MnCo in P4/mmm; MEAM (force field) (remark: not the ground state); mean atomic volume 11.4 A^3/atom
Hf₂Zr₂S₇Se in P3m1, #156; HSE06+D3; mean atomic volume 23.3 A^3/atom
Ta₆CrOsRu₄ in Immm, #71; hybrid DFT (HSE06); mean atomic volume 15.4 A^3/atom
MnCo₃ in P6₃/mmc, #194, -2% (0001) biaxial strain; DFT (PBEsol); mean atomic volume 9.7 A^3/atom
Hf₂Ni₂Zn₃ in C2/m, #12; MACE-MPA-0 (machine-learned potential); mean atomic volume 15.2 A^3/atom
LuVPO in Pmma, #51; DFT (r2SCAN); mean atomic volume 16.9 A^3/atom
L10 AuCu in P4/mmm, #123; EAM (force field); mean atomic volume 14.4 A^3/atom [measured: volume 14.39 Å³/atom (diffraction)]
VB (vanadium monoboride) in I4₁/amd, #141, external pressure of 10 GPa; PET-OMat-S (machine-learned potential); mean atomic volume 8.8 A^3/atom [measured: VB (Cmcm) at ambient pressure: volume 9.16 Å³/atom (295 K, diffraction)]
V₂CrIr₉ in P4/mmm, #123; SevenNet-0 (machine-learned potential); mean atomic volume 14.1 A^3/atom
Zn2HgTe3 in P1, -2.4% uniaxial strain along [001]; DFT (r2SCAN); mean atomic volume 27.6 A^3/atom
In₃GaAs₃P in P4/mmm, #123, -2.4% (001) biaxial strain; DFT (r2SCAN); mean atomic volume 20.8 A^3/atom
cubic PbVO3 in Pm-3m; AM05+U; mean atomic volume 11.7 A^3/atom [measured: PbVO3 (P4mm): volume 13.53 Å³/atom (300 K, diffraction)]